DFT results

perovskite VSmO$_3$ by r2SCAN+U+rVV10 -> volume per atom 11.5 Å³ per atom [experiment: VSmO3 (Pm-3m): volume 11.77 Å³/atom (diffraction)]
AuPd$_2$Mg (#225) by r²SCAN -> volume per atom 16.0 Å³ per atom
Ra2Y2O5 (Pbam) by r²SCAN -> volume per atom 18.6 Å³ per atom
Zr4GeC2 (Cmcm) by r2SCAN+rVV10 -> volume per atom 16.3 Å³ per atom
Sc$_7$La$_8$CaO$_{24}$ (#2) by HSE -> volume per atom 13.5 Å³ per atom
Hf$_6$C (#162) by DFT-LDA -> volume per atom 18.9 Å³ per atom
Hf$_4$N (#215), ISPIN = 1 by r²SCAN -> volume per atom 20.6 Å³ per atom
CaGd7Ni8O16 (P-1) by HSE -> volume per atom 16.1 Å³ per atom
Ga$_3$Au$_3$Li (#148) by r²SCAN -> volume per atom 18.2 Å³ per atom
Ca15SnGe16O48 (Cm) by r2SCANh -> volume per atom 10.3 Å³ per atom
GaVF6 (R-3) by r2SCAN+rVV10 -> volume per atom 11.5 Å³ per atom
MgSi16O32 (P2/m) by r²SCAN -> volume per atom 16.9 Å³ per atom
Ge32NSe31 (Pm-3m) by r²SCAN -> volume per atom 21.8 Å³ per atom
Co (Fm-3m) by r²SCAN -> volume per atom 10.8 Å³ per atom [experiment: volume 11.17 Å³/atom (diffraction)]
TiSr$_{16}$Ge$_{15}$O$_{48}$ (#225), ISPIN = 1 by r2SCANh -> volume per atom 10.9 Å³ per atom
IrV$_{64}$Si$_{31}$C$_{32}$ (#187), ISPIN = 1 by r²SCAN -> volume per atom 11.2 Å³ per atom